Within HSE, the (100) surface of H1 Rb1 S1 (Cmcm, #63) (4.9 Å film) is found to have a calculated Eg (direct) of 4.079 eV.
Within HSE06+D3(BJ), S4 Sb6 Se2 Te3 (Cm, #8) is found to have a calculated Eg (direct) of 0.641 eV.
Within HSE, the (101) surface of Ga1 K1 Po2 (I4/mcm, #140) (8.2 Å film) is found to have a calculated Eg (direct) of 1.900 eV.
Within PBE0@PBE, the (11-20) surface of Ba2 Cl2 P1 Tl1 (P-6m2, #187) (8.9 Å film) is found to have a calculated Eg (direct) of 1.902 eV.
Within HSE06+D3(BJ), a sheet of Hf2Zr2S7Se (Cm) (1 layer) is found to have a calculated Eg (direct) of 1.803 eV.
Within HSE, the (100) surface of In5P4As (I-4) (9.3 Å film) is found to have a calculated Eg (direct) of 1.667 eV.
Ge1 I2 (R-3m, #166) was studied in OFR2, where its calculated Eg (direct) equals 2.047 eV. In the lab, Ge1 I2 (P-3m1) shows a band gap of 2.59 eV (optical measurement).
Within DFT-LDA, the (100) surface of C1 Ge1 Si2 (Fmm2, #42) (3.5 Å film) (remark: doubtful: the gap is so narrow that the bands may be crossed or inverted) is found to have a calculated Eg (direct) of 0.135 eV.
Within HSE, Ba1 Si1 Te3 (P-1, #2) is found to have a calculated Eg (direct) of 1.946 eV.
The (100) surface of BaAg2SiSe2Te2 (C2) (14.7 Å film) was studied in HSE (remark: doubtful: the cells may differ in a second way, such as a distortion that only some of them made, so their differences needn't come from the stated change), where its calculated Eg (direct) equals 1.935 eV.
Within HSE12, the (0001) surface of Cd1 O1 (P6₃/mmc, #194) (4.7 Å film) is found to have a calculated Eg (direct) of 2.240 eV. Measurements on bulk Cd1 O1 (Fm-3m) find a smallest direct gap of 2.3 eV (approximate).
Within GGA-PBEsol, the (100) surface of GeSc2Te4 (I-4m2) (8.8 Å film) is found to have a calculated Eg (direct) of 0.640 eV.
Within HSE, the (010) surface of In2Ga3N3As2 (Cm) (7.2 Å film) is found to have a calculated Eg (direct) of 1.540 eV.
An ultrathin sheet of S1 Se1 Sn1 (C2/m, #12) (2 layers) was studied in HSE06+D3, where its calculated Eg (direct) equals 1.758 eV and its orientationally averaged effective hole mass (harmonic average) equals 0.363 m_0.
The (001) surface of InNbO4 (P2/c) (5.1 Å film) was studied in r²SCAN, where its calculated Eg (direct) equals 3.378 eV.
The (010) surface of Ag1 Al1 S2 (Pna2₁, #33) (3.9 Å film) was studied in mBEEF, where its calculated Eg (direct) equals 3.390 eV. Experimentally, bulk Ag1 Al1 S2 (I-42d) has a band gap of 3.13 eV (single crystal, room-temperature gap).
Within sX-LDA, Ag1 Cl5 K4 (I4, #79) is found to have a calculated Eg (direct) of 4.630 eV.
Within HISS, an ultrathin sheet of Te1 Zn1 (R-3m, #166) (2 layers) is found to have a calculated Eg (direct) of 2.156 eV and an orientationally averaged effective hole mass (harmonic average) of 0.245 m_0. Experiment gives bulk Te1 Zn1 (F-43m) a band gap of 2.3 eV (bulk).
In1 Ru1 Sc1 (I4mm, #107) was studied in r²SCAN+D3(BJ), where its calculated Eg (direct) equals 0.535 eV.
Within HSE12, Ge1 O2 (Pnma, #62) is found to have a calculated Eg (direct) of 5.656 eV. Measurements on Ge1 O2 (rutile, P42/mnm) find a band gap of 4.68 eV (10 K, optical absorption).
Ca1 Co1 H6 Li1 (F-43m, #216) was studied in DFT-LDA, where its calculated Eg (direct) equals 1.797 eV.
The (10-10) surface of Ca3 N2 (R-3c, #167) (3.5 Å film) was studied in HSE, where its calculated Eg (direct) equals 1.036 eV. When bulk Ca3 N2 (α, anti-bixbyite, Ia-3) is measured, the band gap is 1.55 eV.
Within HISS, the (10-11) surface of Ba2 H2 Se1 (P-3m1, #164) (13.9 Å film) is found to have a calculated Eg (direct) of 3.002 eV.
Pt2S3Se (P2/m) was studied in HSE06+D3, where its calculated Eg (direct) equals 1.207 eV.
The (010) surface of ZrSSe (Pnma) (7.7 Å film) was studied in HSE, where its calculated Eg (direct) equals 1.789 eV.
Mg1 Ni1 O3 (Pnma, #62) was studied in HSEsol, where its calculated Eg (direct) equals 1.179 eV.
Cd2 Mg1 S4 Zn1 (R3m, #160) was studied in GAM, where its calculated Eg (direct) equals 1.948 eV.
Within HSE12, a (11-20)-cut slab of Ga4 N3 P1 (about 8 Å thick (on the ordered crystal's own axes)) is found to have a calculated Eg (direct) of 1.548 eV.
Within sX-LDA, the (11-20) surface of At1 Ba1 Bi1 Sr1 (R3m, #160) (5.0 Å film) is found to have a calculated Eg (direct) of 1.119 eV.
The (010) surface of O2 Y1 (C2/m, #12) (5.6 Å film) was studied in HISS, where its calculated Eg (direct) equals 4.229 eV.
Within HSE, Cs3 Cu1 Rb2 Sb2 (R-3m, #166) is found to have a calculated Eg (direct) of 1.813 eV.
The (010) surface of Au1 N1 Sr2 (P2₁/m, #11) (7.8 Å film) was studied in HSE (remark: doubtful: the gap is so narrow that the bands may be crossed or inverted), where its calculated Eg (direct) equals 0.040 eV.